DFT results

According to PET-OMat-S (machine-learned potential), PdFe (R-3m, rhombohedral) has a c44 of 60.33 GPa.
At the DFT-PBEsol level, the La2O2Se(11-20) surface (P-3m1, trigonal) (8.1 Å slab) shows an average nearest-neighbor distance of 2.433 Å, a separation of the film's two opposite outermost atomic planes of 6.370 Å and a shortest interatomic distance of 2.263 Å.
According to DFT-PBEsol, TiNb5Cr2C4 (Pm) has a ρ of 7.342 g cm⁻³, an average nearest-neighbor distance of 2.090 Å, a length of lattice vector a of 4.802 Å, a b of 3.036 Å, a c lattice constant of 10.31 Å and a β angle of the conventional unit cell of 90.18 °.
According to DFT-HSE06, the Si(001) surface (4.1 Å slab, dangling bonds saturated with H) has a calculated band gap Eg of 3.14 eV. Experimentally, bulk Si (diamond cubic, Fd-3m) has a band gap of 1.12 eV (300 K, absorptance spectroscopy with Tauc analysis).